Crystal & Space group & Case & Theory & Result & experimental value \\
\hline
ZrAlCN & P4/mmm & +0.75% (001) biaxial strain & GGA-PBEsol & mean atomic volume 11.2 Å^3/atom & - \\
In$_{4}$P$_{2}$AsSb & Cm & - & r²SCAN & ΔE$_{f}$ -0.31 eV per atom & - \\
PdK$_{2}$C$_{2}$ & P$\bar{3}$m1 & -2.25% (10$\bar{1}$0) biaxial strain & GGA-PBE & computed minimum vertical band gap 1.214 eV & unstrained PdK2C2 (P-3m1): smallest direct gap 2.55 eV (powder, diffuse reflectance) \\
Co3Fe & Pm-3m & on the lattice of Pt3Fe & PW91 & net magnetization 2.06 μB/atom & - \\